Computed values

With r²SCAN, we obtain for KTlTeSe4 (space group Cm) a conduction-band effective mass of 0.30 m₀.

With PBEsol, we obtain for LaTiPt2Al (space group I-4m2) a calculated E_gap of 0.00 eV.

With PET-OMat-S (machine-learned potential), we obtain for HfIr3 (space group Pm-3m) an atomic volume of 15.6 A^3/atom. In experiments on it, the volume is 15.13 Å³/atom (diffraction).

With WC, we obtain for α-Ti (space group P63/mmc) a mean density of states in a window of roughly ±0.2 eV centred on EF of 1.166 states/eV per atom and a ⟨vF⟩ of 2.637 10⁵ m/s.

Calculations on MgGa2Se3Te (space group P1) (+1.5% uniaxial strain along [010], other dimensions held) with HSE06 yield a calculated E_gap of 2.53 eV.

With LAK, we obtain for Nb6TiPt (space group Pm-3) a formation energy from the elements of -0.27 eV atom⁻¹.

With r²SCAN, we obtain for Nb3CoAl3Ga2 (space group P-62m) (on the lattice of Nb3CoAl3Si2) a mean density of states in a window of roughly ±0.2 eV centred on EF of 0.527 states/eV per atom, a spin polarization ratio near the Fermi energy of -18.85 % and a largest atomic spin magnetic moment of 0.876 Bohr magnetons.

With PBEsol, we obtain for Cu4TiTe3S (space group Cm) a calculated E_gap of 0.86 eV.

With HSE12s+SOC, we obtain for La2Ru4ZnSn3 (space group P-4m2) (on the lattice of La2Ru4ZnGe3) a calculated E_gap of 0.00 eV.

Calculations on TiSiO4 (space group I-4m2) with PET-OMAD-S (machine-learned potential) yield a bulk modulus K of 112 GPa.

With HISS, we obtain for In2GaTeSe2 (space group P3m1) a calculated direct band gap of 1.060 eV.

With PBEsol, we obtain for LaBi2O4Br (space group P4/mmm) a lowest Γ-point phonon frequency excluding acoustic modes (imaginary reported as negative) of 53.36 cm^-1.

Calculations on NaLiTe (space group F-43m) with SevenNet-0 (machine-learned potential) yield a GH of 5.25 GPa, an isotropic Young's modulus in the Voigt–Reuss–Hill (VRH) scheme of 14.42 GPa, a C11 of 31.91 GPa, a C12 of 12.24 GPa, a C44 of 3.36 GPa and a νH of 0.372.

Calculations on MnIr4 (space group I4/m) with r²SCAN (remark: not the ground state) yield an atomic volume of 14.1 A^3/atom.

With SevenNet-l3i5 (machine-learned potential), we obtain for CaMn2P2 (space group P-3m1) (+1.5% uniaxial strain along [0001]) a lowest Γ-point phonon frequency excluding acoustic modes (imaginary reported as negative) of 136.5 cm^-1.

Calculations on Sn2Ge2SeTe3 (space group R3m) with HSE12+SOC yield a calculated E_gap of 0.51 eV.

Calculations on B19 WIr (-0.75% biaxial strain in the (100) plane) with r²SCAN yield a mean density of states in a window of roughly ±0.2 eV centred on EF of 0.579 states/eV per atom, a ⟨vF⟩ of 6.166 10⁵ m/s, an E_strain of 3.724 meV/atom and a mean in-plane stress (negative in compression) of -5.598 GPa.

With PET-MAD-S 1.6+D3(BJ) (machine-learned potential), we obtain for KCuH2 (space group C2/m) (+2% uniaxial strain along [001]) an E_strain of 0.840 meV/atom and a uniaxial stress σ (positive in tension) of 0.881 GPa.

With AM05, we obtain for Pb3Zr2HfO9 (space group P3m1) (remark: doubtful: it includes the strain energy of another functional's geometry) a formation energy from the elements of -2.53 eV atom⁻¹.

Calculations on Zn4SSeTe2 (space group P3m1) with r²SCAN yield a formation energy from the elements of -0.69 eV atom⁻¹.

Calculations on CaIrRuSi2 (space group I-4m2) (on the lattice of CaIrRuGe2) with PBEsol yield a mean density of states in a window of roughly ±0.2 eV centred on EF of 0.491 states/eV per atom.

Calculations on Sr2Hf3O8 (space group C2/m) with HSE06 yield a calculated direct band gap of 6.154 eV.

Calculations on cubic InP (space group F-43m) (-2% biaxial strain in the (110) plane) with HSE06 yield a calculated E_gap of 1.41 eV. In experiments on unstrained InP (sphalerite, F-43m), the band gap is 1.35 eV (at Γ).

With r²SCAN, we obtain for GeSi4 (space group C2/m) a formation energy from the elements of 0.01 eV atom⁻¹.

With HSEsol+SOC, we obtain for Ba2Mn2FeCoP4 (space group C222) (at 3 GPa) an atomic volume of 16.6 A^3/atom.

Calculations on In2O3 (space group C2/m) (+3% uniaxial strain along [100]) with PET-OMAD-S (machine-learned potential) yield an atomic volume of 12.4 A^3/atom. As measured, unstrained In2O3 (R-3c) has a volume of 12.61 Å³/atom (diffraction).

With PBEsol, we obtain for Ti2MoAu (space group Fm-3m) a mean density of states in a window of roughly ±0.2 eV centred on EF of 0.955 states/eV per atom and a ⟨vF⟩ of 3.146 10⁵ m/s.

With r2SCAN+rVV10, we obtain for GaSb3Se3Te3 (space group Pm) a density ρ of 6.080 g/cm^3, a mean NN distance of 2.739 Å, a lattice parameter a of 7.092 Å, a unit cell dimension b of 4.046 Å, a unit-cell edge length c of 10.21 Å and an angle between the a and c axes of the conventional cell of 100.5 deg.

With HSE06, we obtain for Ta2Co3Cu (space group R-3m) (+6.75% shear strain between [0001] and [1-100]) a lowest Γ-point phonon frequency excluding acoustic modes (imaginary reported as negative) of -56.42 cm^-1.

With PBEsol, we obtain for NaHHfF6 (space group P1) an atomic volume of 13.7 A^3/atom.

Calculations on CaYC4 (space group Cmmm) with PBEsol yield a bulk modulus K of 94 GPa.

With SevenNet-l3i5 (machine-learned potential), we obtain for LaCu2Zn3 (space group P6/mmm) a bulk modulus K of 78 GPa.